PtTeSe4 (space group C2/m, #12)
functional: r²SCAN+rVV10
atomic volume: 25 Å³/atom

Ce3ScO4Br4 (space group Amm2, #38)
functional: r²SCAN+rVV10
atomic volume: 20 Å³/atom

defect chalcopyrite ZnGa2Te4
functional: r²SCAN+rVV10
atomic volume: 30 Å³/atom

BaRu6O12 (space group P4/n)
functional: r2SCAN
atomic volume: 12 Å³/atom

1T-PtTe2
functional: r²SCAN+rVV10
atomic volume: 25 Å³/atom
experiment: volume 24.43 Å³/atom (diffraction)

Si(S0.889Se0.111)2 (space group Ibam, #72), random mixed crystal
functional: r²SCAN+rVV10
atomic volume: 25 Å³/atom

BaSr3Pt (space group I4mm, #107)
functional: r²SCAN+rVV10
atomic volume: 46 Å³/atom

Sn0.857Pt0.143Se2 (space group P-3m1, #164), random mixed crystal
functional: r²SCAN+rVV10
atomic volume: 26 Å³/atom

Ta2V0.25Fe0.75O6 (space group P42/mnm, #136), random mixed crystal
functional: r²SCAN+U
atomic volume: 12 Å³/atom

LaRhCoGe2 (space group I4/mmm, #139), random mixed crystal
functional: r2SCAN
atomic volume: 18 Å³/atom

GdAl0.875Ga0.125O3 (space group Pnma, #62), random mixed crystal
functional: r2SCAN
atomic volume: 10 Å³/atom

C5H3Br2HgI2N (space group C2/c, #15)
functional: r²SCAN+rVV10
atomic volume: 20 Å³/atom
experiment: volume 20.76 Å³/atom (293 K, diffraction)

NaVO2(IO3)2·H2O (space group P21, #4)
functional: r²SCAN+rVV10
atomic volume: 13 Å³/atom
experiment: volume 13.60 Å³/atom (293 K, diffraction)

HgZnTe (Hg fraction 0.114) (space group F-43m, #216), random mixed crystal
functional: r²SCAN+rVV10
atomic volume: 29 Å³/atom

BaSrAu (space group I4mm)
functional: r²SCAN+rVV10
atomic volume: 38 Å³/atom

AuSe2Br (space group Cm)
functional: r²SCAN+rVV10
atomic volume: 25 Å³/atom

Ca3Si8P14 (space group P21/c, #14)
functional: r2SCAN
atomic volume: 21 Å³/atom

Ag0.367Cu0.633AlO2 (space group R-3m), random alloy
functional: r2SCAN
atomic volume: 10 Å³/atom

Zn4P6ON12 (space group I-43m)
functional: r2SCAN
atomic volume: 11 Å³/atom

BaAl4Se7 (space group Pc)
functional: r²SCAN+rVV10
atomic volume: 26 Å³/atom
experiment: volume 25.32 Å³/atom (93 K, diffraction)

Sr1.75Ca0.25SiO4 (space group P21/c), random alloy
functional: r2SCAN
atomic volume: 14 Å³/atom

Cu2NiMn3O8 (space group R-3m, #166)
functional: r2SCAN
atomic volume: 10 Å³/atom

YGe0.5Co0.5 (space group Cmcm), random alloy
functional: r2SCAN
atomic volume: 22 Å³/atom

GaVSe3 (space group P21/m, #11)
functional: r²SCAN+rVV10
atomic volume: 23 Å³/atom

Mn0.5Zn0.5Ni (space group Pm-3m, #221), random mixed crystal
functional: r2SCAN
atomic volume: 12 Å³/atom

RuBr2F (space group Immm, #71)
functional: r²SCAN+rVV10
atomic volume: 22 Å³/atom

Tl2InBr5 (space group I4mm, #107)
functional: r²SCAN+rVV10
atomic volume: 37 Å³/atom

Lu0.9Bi0.1VO4 (space group I41/a), random alloy
functional: r2SCAN
atomic volume: 11 Å³/atom

Mn0.75Ga0.25Pd2 (space group Pnma), random alloy
functional: r2SCAN
atomic volume: 15 Å³/atom

BaFe0.5Ir1.5P2 (space group I4/mmm), random alloy
functional: r2SCAN
atomic volume: 20 Å³/atom